Computed values

SnSiO4 (#109)
functional: DFT-PBEsol
calculated minimum direct band gap: 2.604 eV

β-Y2Si2O7, (100) plane strained biaxially by +0.75%
functional: DFT-PBEsol
atomic volume: 13.1 Å³ per atom
measured: unstrained Y2Si2O7 (C2/m): volume 12.92 Å³/atom (280 K, diffraction)

Lu2YSc3O9 (#156), (0001) plane strained biaxially by +3%
functional: DFT-r2SCAN
conduction-band effective mass: 1.53 m_e

LiBiO3 (#148)
functional: DFT-PBE
remark: doubtful
hole effective mass (harmonic mean over directions): 3.613 m_e